Calculated properties

- Ca2LiO2Br (R-3m, No. 166): HISS+SOC calculated lowest direct bandgap 5.040 eV
- Sn2SiS2Se4 (P3m1, No. 156), under 3 GPa: HSE06+D3 calculated lowest direct bandgap 1.459 eV
- CuCNS (P6_3mc, No. 186), biaxially strained by -0.5% in the (10-10) plane: GGA-PBEsol calculated lowest direct bandgap 2.235 eV [measured: CuCNS (rhombohedral beta-CuCNS, R3m): smallest direct gap = 3.84 eV (film, UV-vis absorption)]
- AuGaSe2 (R-3m), on the lattice of AuAlSe2: HSE calculated lowest direct bandgap 1.298 eV
- Mg2TiO4 (Pbam): r²SCAN calculated lowest direct bandgap 3.017 eV
- OsAl2 (I4/mmm, No. 139): vdW-DF3-opt1 calculated lowest direct bandgap 1.222 eV
- SrHfO3 (Cmcm), +3% biaxial strain in the (001) plane, other dimensions held: optB88-vdW calculated lowest direct bandgap 3.152 eV [measured: SrHfO3 (Pnma): band gap = 6.1 eV (film, spectroscopic ellipsometry)]
- Ba3Hf2O7 (I4/mmm, No. 139), (100) biaxial strain, ε_∥ = +1.5%, ε_⊥ = 0: r²SCAN calculated lowest direct bandgap 4.257 eV
- AlB7N8 (P3m1, No. 156), biaxially strained by +0.5% in the (0001) plane: RS-DDH calculated lowest direct bandgap 6.623 eV
- Cs4TlI4Cl (I4, No. 79): DFT-LDA calculated lowest direct bandgap 3.540 eV
- SrGaTlS4 (P4/nbm, No. 125): HSE calculated lowest direct bandgap 2.941 eV, hole effective mass (harmonic mean over directions) 1.069 m0, Voigt–Reuss–Hill shear modulus 17.97 GPa, Young's modulus E in the Hill approximation 45.53 GPa, elastic tensor component C11 49.00 GPa, elastic tensor component C12 21.25 GPa
- ordered InP0.6As0.4 (C2, No. 5): DD-RSH-CAM calculated lowest direct bandgap 0.915 eV [measured: InP0.6As0.4 (alloy, F-43m): band gap = 0.93 eV (film, 4 K, photoluminescence)]
- ZrSHCl (R3m, No. 160), under uniaxial strain of +2.4% in the [1-100] direction: r2SCAN+D3(BJ) calculated lowest direct bandgap 2.425 eV
- Sn3SeS5 (P3m1, No. 156), biaxially strained by +1.5% in the (0001) plane: evGW0@r2SCAN calculated lowest direct bandgap 2.264 eV
- Ca4PCl5 (C2/m, No. 12), under uniaxial strain of -2% in the [100] direction: DFT-LDA calculated lowest direct bandgap 1.834 eV
- 3R-MoS2 (R3m, No. 160), +3% axial strain along [0001] at fixed cross-section: DSH calculated lowest direct bandgap 2.197 eV